First-principles data

With HSEsol, we obtain for AlCd2LiS4 (I-4) a formation energy of -1.1 eV per atom.

With r2SCAN, we obtain for Cu(OH)F (P21) a magnetic moment of 0.0 μB per atom.

Calculations on A15 GaV3 (non-spin-polarized) with PBE yield a volume of 14 Å³ per atom.

Calculations on HfMoO7Te (P1) with r2SCAN+D4 yield a formation energy of -2.3 eV per atom.

With r2SCAN+rVV10, we obtain for LiCsS (Cmce) a calculated band gap of 3.2 eV.

Calculations on Cr2GaN (P63/mmc) with r2SCAN+rVV10 yield a calculated band gap of 0.0 eV.

Calculations on CuSrSF (P4/nmm) with HSE06 yield a calculated band gap of 2.9 eV. Measurements on it find a band gap of 3.1 eV.

With PBEsol+DMFT at 600 K with J = 1.5 eV, paramagnetic, we obtain for NiAs-type NiS (j: 1.5, double counting: following, kelvin: 600) a paramagnet's gap by DMFT of 3.0 eV, a paramagnet's largest lasting local moment along one axis by DMFT of 1.8 μB and a largest instantaneous local moment along one axis by DMFT of 1.86 μB. Experiment gives NiS (hexagonal NiAs-type, low-temperature phase, P63/mmc) a band gap of 0.15 eV (single crystal, optical reflectivity).

Calculations on LaKCs2F6 (Fm-3m) with r2SCAN yield a magnetic moment of 0.0 μB per atom.

With r2SCAN, we obtain for URb2F6 (Cmcm) a magnetic moment of 0.0 μB per atom.

Calculations on CrAg2Rb2S4 (Ibam) (double counting: following, kelvin: 600) with PBEsol+DMFT at 600 K yield a magnetic ions' share of the states at the poorer edge of that gap of 53 %.

With r2SCAN+U, we obtain for CoNiF6 (P2/c) a volume of 11 Å³ per atom.

Calculations on BaLiP (P-6m2) with r2SCAN yield a formation energy of -1.1 eV per atom.

Calculations on C15 Pd2Ca with PBE yield a volume of 19 Å³ per atom.

With r2SCAN, we obtain for Rh4Li3O8 (R-3m) a magnetic moment of 0.1 μB per atom.

Calculations on InTlCl2 (R-3m) with r2SCAN yield an electronic permittivity by r2SCAN of 4.75.